According to r²SCAN, Y2Co2RhGe (space group C2/m) (remark: without LO-TO splitting) has a top zone-centre optical mode of 281 cm^-1.
According to PET-OMAD-S (machine-learned potential), Zr6Al2GaC3 (space group C2/m) (-3% biaxial strain in the (001) plane) (remark: without LO-TO splitting) has a top zone-centre optical mode of 638 cm^-1.
At the LDA level, CoIrMnGe (space group F-43m) (remark: without LO-TO splitting) shows a top zone-centre optical mode of 249 cm^-1.
At the PET-MAD-S 1.6 (machine-learned potential) level, PbTi (space group Cmcm) (remark: without LO-TO splitting) shows a top zone-centre optical mode of 229 cm^-1.
According to PET-OMAD-S (machine-learned potential), ordered GeS$_{0.2}$Se$_{0.2}$Te$_{0.6}$ (space group Cm) (+2% biaxial strain in the (001) plane) (remark: without LO-TO splitting) has a top zone-centre optical mode of 236 cm^-1.
According to PBEsol, baddeleyite-type NbNO (space group P2$_{1}$/c) (+0.5% biaxial strain in the (010) plane) (remark: without LO-TO splitting) has a top zone-centre optical mode of 791 cm^-1.
At the PBEsol level, YLa$_{2}$Mg (space group P4mm) (+1.6% biaxial strain in the (001) plane) (remark: without LO-TO splitting) shows a top zone-centre optical mode of 203 cm^-1.
At the PBEsol level, ordered CdS$_{0.2}$Te$_{0.8}$ (space group I-4) (+3.38% shear strain between [001] and [110]) (remark: without LO-TO splitting) shows a top zone-centre optical mode of 256 cm^-1.
According to PBEsol, ScAg$_{2}$F$_{5}$ (space group Immm) (remark: without LO-TO splitting) has a top zone-centre optical mode of 514 cm^-1.
At the HSE06+D3(BJ) level, ScHBrI (space group R3m) (remark: without LO-TO splitting) shows a top zone-centre optical mode of 999 cm^-1.
At the r²SCAN level, Ti6Nb2VZn3 (space group Cmmm) (remark: without LO-TO splitting) shows a top zone-centre optical mode of 260 cm^-1.
Experiment gives unstrained AgGaS2 (I-42d) a highest zone-centre phonon of 368.3 cm⁻¹ (E(TO) mode). At the PET-MAD-S 1.6 (machine-learned potential) level, chalcopyrite AGS (space group I-42d) (-1.5% uniaxial strain along [001]) (remark: without LO-TO splitting) shows a top zone-centre optical mode of 349 cm^-1.
According to EAM (force field), L12 Pt$_{3}$Ti (space group Pm-3m) (-2% uniaxial strain along [111]) (remark: without LO-TO splitting) has a top zone-centre optical mode of 256 cm^-1.
At the PBEsol level, barium monoaluminate (space group P6$_{3}$22) (+1.5% uniaxial strain along [0001]) (remark: without LO-TO splitting) shows a top zone-centre optical mode of 931 cm^-1.
At the PET-OMat-S (machine-learned potential) level, AuCa$_{4}$ (space group Pm-3m) (remark: without LO-TO splitting) shows a top zone-centre optical mode of 212 cm^-1.
At the optPBE-vdW level, GaInSe$_{2}$Te (space group Cm) (remark: without LO-TO splitting) shows a top zone-centre optical mode of 272 cm^-1.
At the GFN1-xTB (tight binding) level, GeSi$_{6}$C (space group P3m1) (on the lattice of SnSi6C) (remark: without LO-TO splitting) shows a top zone-centre optical mode of 487 cm^-1.
According to r²SCAN, YTlSSe (space group P-6m2) (remark: without LO-TO splitting) has a top zone-centre optical mode of 286 cm^-1.
At the r²SCAN level, Co$_{2}$VNbSb$_{2}$ (space group P-4m2) (remark: without LO-TO splitting) shows a top zone-centre optical mode of 256 cm^-1.
At the r²SCAN level, YAu5 (space group F-43m) (remark: without LO-TO splitting) shows a top zone-centre optical mode of 227 cm^-1.
Experiment gives CrSi2 (P6222) a highest zone-centre phonon of 456 cm⁻¹ (the highest Raman-active mode, at 295 K, by Raman spectroscopy, on a single crystal). According to HSE06, C40 chromium disilicide (space group P6$_{2}$22) (-2% biaxial strain in the (0001) plane) (remark: without LO-TO splitting) has a top zone-centre optical mode of 527 cm^-1.
At the HSE06 level, HgSnZn₂Te₄ (space group C2/m) (remark: without LO-TO splitting) shows a top zone-centre optical mode of 145 cm^-1.
At the MACE-MPA-0+D3(BJ) (machine-learned potential) level, BiScCa$_{2}$O$_{6}$ (space group R-3) (remark: without LO-TO splitting) shows a top zone-centre optical mode of 686 cm^-1.
According to PBEsol, Pb2CdS2Se (space group Cm) (+3% biaxial strain in the (001) plane, other dimensions held) (remark: without LO-TO splitting) has a top zone-centre optical mode of 244 cm^-1.